{"formula": "tetragonal GdAg2 intermetallic", "sg": "I4/mmm", "case": "(101) surface plane, 13.7 Å slab", "xc": "hybrid DFT (HSE06)", "net spin moment [μB/atom]": 2.5}
{"formula": "chalcopyrite CdGeP2", "sg": "I-42d", "case": "arsenic substituting for phosphorus, site fraction 1/16", "xc": "GAM", "remark": "doubtful: it includes the strain energy of another functional's geometry", "substitutional energy [eV]": 0.1}
{"formula": "U3As4", "sg": "I-43d", "case": "Hf substituting for U, 1 in 12", "xc": "hybrid DFT (HSE06)", "total magnetization of the cell [μB]": 21.99}
{"formula": "Pt4SSe6Te", "sg": "Cm", "case": "neutral Pt vacancy (site 3 of 4), 24-atom cell, from the pure elements", "xc": "TM", "remark": "doubtful: it includes the strain energy of another functional's geometry", "ΔEf [eV]": 2.9}
{"formula": "orthorhombic YTaN2O", "sg": "Pmc2_1", "case": "neutral nitrogen vacancy (site 1 of 2), 40-atom supercell", "xc": "r²SCAN+rVV10", "theoretical max. energy gap near EF [eV]": 1.347, "theoretical occupied-unoccupied gap [eV]": 0.000, "experiment": "undoped YTaN2O (alloy, Pnma): band gap 2.1 eV (diffuse reflectance)"}
{"formula": "tetragonal BaAg2Sn2 intermetallic", "sg": "I4/mmm", "case": "(100) surface plane, 7.2 Å slab", "xc": "MS-B86bl", "mean density of states in a window of roughly ±0.2 eV centred on EF [states/eV per atom]": 0.623}
{"formula": "BaBi2O6", "sg": "P-31m", "case": "(10-11) surface, 3.7 Å film", "xc": "DFT (LDA)", "surface energy σ [J/m2]": 0.8}
{"formula": "RbVP2S7", "sg": "C2", "case": "Br substituting for S (site 2 of 4), 1 in 28", "xc": "r²SCAN+D3(BJ)", "remark": "doubtful: it includes the strain energy of another functional's geometry", "substitutional energy [eV]": 0.5}